Simulation summary

Sn2Pb2STe2Se (Pm) by r²SCAN+rVV10 => volume 30 Å³/atom
AuNi (Pm-3m) by MACE-MPA-0 (machine-learned potential) => volume 14 Å³/atom
BaInPdCd (R3m) by MACE-MPA-0 (machine-learned potential) => volume 30 Å³/atom
Y2ZrScSn4 (Cm) by PET-MAD-S 1.6 (machine-learned potential) => volume 26 Å³/atom
tetragonal lanthanum fluoride selenide by r2SCAN => volume 21 Å³/atom
B19 TiNi (Pmma) by r2SCAN => volume 13 Å³/atom; vs lab value: TiNi (P21/m): volume 13.69 Å³/atom (diffraction)
zincblende SiGe (F-43m) by PBEsol => volume 21 Å³/atom
yttrium dialuminide (P6/mmm), biaxially strained by -1% in the (0001) plane by HSE06 => volume 21 Å³/atom
MgTlO6I (P312), at p = 8 GPa by r2SCAN => volume 11 Å³/atom
Y3InN (Pm-3m), biaxially strained by +0.75% in the (001) plane by AM05 => volume 22 Å³/atom
FeSi-type RuSi (P213), -0.5% uniaxial strain along [110] by HSE06 => volume 13 Å³/atom
Pt6SnPb5 (R32), biaxially strained by -0.75% in the (0001) plane by r²SCAN+SOC => volume 22 Å³/atom
MgAt2 (P42/nmc) by rVV10 => volume 43 Å³/atom
Mg2Zr3TiO10 (Cm) by r2SCAN => volume 13 Å³/atom
cristobalite-type germanium dioxide (P41212) by PBEsol => volume 15 Å³/atom; vs lab value: GeO2 (P42/mnm): volume 9.22 Å³/atom (diffraction)
VTiRh6 (P4/mmm) by HSEsol => volume 13 Å³/atom
SrCu2SiS4 (I-42m), +1.2% biaxial strain in the (001) plane by HSE06 => volume 20 Å³/atom
calcium silicon nitride (I-42d) by PBEsol => volume 12 Å³/atom; vs lab value: CaSiN2 (Pbca): volume 12.11 Å³/atom (150 K, diffraction)
Y2AgO2 (I4/mmm) by LDA => volume 17 Å³/atom
Hf2GaBi3 (P-4m2) by AM05 => volume 23 Å³/atom
BaSbO3 (R-3) by HSE06 => volume 15 Å³/atom
Mg2OS (Cm) by SevenNet-l3i5 (machine-learned potential) => volume 17 Å³/atom
RuNi2Ge3 (P4/mmm) by HSE06 => volume 13 Å³/atom
MgCd5S2Te4 (P3m1) by PET-MAD-S 1.6 (machine-learned potential) => volume 31 Å³/atom